{"compound": "Fe5Co3Pt2", "space_group": "P4/mmm, tetragonal", "method": "PBEsol", "magnetic moment per atom [μ_B/atom]": 1.98}
{"compound": "ScNbFe4", "space_group": "P-6m2, hexagonal", "system": "P = 2.5 GPa", "method": "r²SCAN", "magnetic moment per atom [μ_B/atom]": 1.20, "experiment": "Sc0.5Nb0.5Fe2 (alloy, P63/mmc) at ambient pressure: saturation moment per atom 0.1433 μB (4 K, magnetometry)"}
{"compound": "Nb2MoVO8", "space_group": "Pm", "method": "r²SCAN", "magnetic moment per atom [μ_B/atom]": 0.26}
{"compound": "VSnS4", "system": "sheet", "method": "LDA (VWN)", "magnetic moment per atom [μ_B/atom]": 0.09}
{"compound": "Cr4Ga13Si4", "space_group": "F-43m, cubic", "method": "PBE", "magnetic moment per atom [μ_B/atom]": 0.10}
{"compound": "BaFe2HfO6", "space_group": "R3, rhombohedral", "method": "LDA+U", "magnetic moment per atom [μ_B/atom]": 0.00}
{"compound": "Mn6ZnGeC2", "space_group": "P4/mmm, tetragonal", "method": "PBEsol", "magnetic moment per atom [μ_B/atom]": 0.84}
{"compound": "B2 NiMn", "space_group": "Pm-3m", "method": "PBEsol", "magnetic moment per atom [μ_B/atom]": 2.15}